First-principles data

With PET-OMat-S (machine-learned potential), we obtain for the trigonal Ge4Si3C(11-20) surface (P3m1) (7.5 Å thick) a surface formation energy of 0.59 J m-2. Calculations on the orthorhombic Nb2CN(100) surface (Imm2) (7.5 Å thick) with DFT-PBE yield a surface formation energy of 2.67 J m-2. Calculations on monoclinic hafnium titanate (P21) with DFT-PBEsol yield a length of lattice vector a of 4.834 Å, a lattice parameter b of 4.934 Å and a unit-cell parameter c of 5.087 Å. Calculations on Ga4TeSe3 (P2/m) with PET-OMAD-S+D3(BJ) (machine-learned potential) yield a bulk modulus K of 37 GPa. Calculations on monoclinic Pt2Co2Ga3Al3 (Pm) with DFT (LDA) yield a DOS near E_F (about ±0.4 eV) of 0.454 states/eV per atom. With DFT (LDA), we obtain for a freestanding sheet of monoclinic HfSnS2Se2 (Pm) (2 ML) a cleaving energy of 0.19 J m-2. With DFT-PBEsol, we obtain for the neutral niobium vacancy (V_Nb) (site 1 of 3) in orthorhombic NbMo (Cmm2) (24-atom supercell) a DOS near E_F (about ±0.4 eV) of 0.770 states/eV per atom. Calculations on neutral gallium on the antimony site (Ga_Sb) (site 3 of 6) in monoclinic GaAl5Sb6 (Pm) (24-atom supercell) with PBE+D3 (remark: doubtful) yield a theoretical largest E_g near the Fermi energy of 0.548 eV. In experiments on bulk AlN (P63mc), the band gap is 6.0 eV (direct). Calculations on the (001) surface of AlN (Fm-3m) (4.0 Å film) with DFT-r2SCAN yield a theoretical band gap of 3.53 eV. With PBE+D3(BJ), we obtain for monoclinic Mo3S4Se2 (Cm) a hole conductivity effective mass (directional harmonic mean) of 0.776 m_e. Calculations on cobalt-site iron (Fe_Co) in monoclinic H4CoO2Cl2 (C2/m) (substitution level 1/4) with DFT-r2SCAN yield a length of lattice vector a of 7.343 Å, a lattice parameter b of 8.437 Å, a unit-cell parameter c of 3.534 Å, a mean dopant–neighbour distance over the 2 closest atoms of 2.058 Å and a change in average atomic volume of 0.363 %. Calculations on cadmium-site thallium (Tl_Cd) in chalcopyrite cadmium germanium diphosphide (substitution level 1/8) with DFT-PBEsol yield a length of lattice vector a of 5.751 Å, a unit-cell parameter c of 10.89 Å, a mean dopant–neighbour distance over the 4 closest atoms of 2.621 Å and a change in average atomic volume of 1.542 %. With DFT-PBE, we obtain for the neutral yttrium vacancy (V_Y) in AlB2-type yttrium diboride (24-atom supercell) a DOS near E_F (about ±0.4 eV) of 0.305 states/eV per atom. In the lab, MoTe2 (P63/mmc) shows an electron affinity of 4.14 eV (film, 5.6 nm, UPS valence edge combined with the Tauc gap). Calculations on a freestanding sheet of 3R-molybdenum(IV) telluride (1L) with DFT-r2SCAN yield an electron affinity of 3.83 eV. Experiment gives bulk SiO2 (amorphous, fused silica) a band gap of 9.0 eV (298 K). Calculations on the (110) surface plane of orthorhombic tridymite (silicon(IV) oxide) (C2221) (13.2 Å thick) with HSE06@PBE yield a theoretical band gap of 3.50 eV. Calculations on the tetragonal Cd3STe2(100) surface (I-4m2) (9.1 Å thick) with HSE06@PBE yield an electron affinity of 3.99 eV. With DFT-PBEsol, we obtain for neutral scandium on the yttrium site (Sc_Y) (site 1 of 2) in rhombohedral Y2Sc2InN5 (R3m) (vs. pure elements, 30 atoms/cell) an E_f of -0.36 eV. In the lab, GeSe (Pnma) shows a smallest direct gap of 1.52 eV (nanostructure, 4 layers, diffuse reflectance). Calculations on a freestanding sheet of alpha-germanium(II) selenide (Pnma) (3 ML) with DFT-PBEsol yield a theoretical minimum direct energy gap of 0.850 eV. Calculations on the cubic In2PAs(001) surface (P213) (11.1 Å thick) with DFT-HSE06 yield a theoretical minimum direct energy gap of 1.092 eV. With DFT-PBEsol, we obtain for the ferroelectric sodium nitrite(010) surface (8.1 Å thick) an electron affinity of 4.32 eV. Calculations on the hexagonal Zr4AlPb(11-20) surface (P-6m2) (5.0 Å thick) with DFT-PBE yield a DOS near E_F (about ±0.2 eV) of 1.362 states/eV per atom. With DFT-PBE, we obtain for cubic Cs2PbGeCl6 (Fm-3m) (remark: doubtful: the cell and its end members may not have kept one structure) a formation energy referenced to the R3m phases of CsGeCl3 and CsPbCl3 of 12.01 meV per atom. Calculations on the neutral oxygen vacancy (V_O) in cubic spinel cadmium indium oxide (vs. pure elements, 28 atoms/cell) with AM05 (remark: doubtful: it includes the strain energy of another functional's geometry) yield an E_f of 3.67 eV. With DFT-r2SCAN, we obtain for the orthorhombic Nb2AsP(010) surface (Imm2) (11.9 Å thick) a surface formation energy of 2.64 J m-2.